| formula | space group | theory | average volume per atom [Å^3/atom] | experiment |
|---|---|---|---|---|
| GeSH$_2$ | Cm | rVV10 | 19 | - |
| GaAl$_3$Sb$_3$As | R3m | vdW-DF3-opt1 | 28 | - |
| Ga$_2$NSb | Pmc2$_1$ | PBEsol | 19 | - |
| NaInRuH6 | P312 | r2SCAN | 11 | - |
| Ti$_3$NbGa$_2$N$_2$ | P3m1 | r2SCAN | 13 | - |
| Ga3AlN3P | P3m1 | MACE-MPA-0 (machine-learned potential) | 13 | - |
| HfMg$_5$ | Cmmm | vdW-DF3-opt2 | 22 | - |
| ferroelectric LiNbO$_3$ | - | PBEsol | 11 | volume = 10.63 Å³/atom (293 K, diffraction) |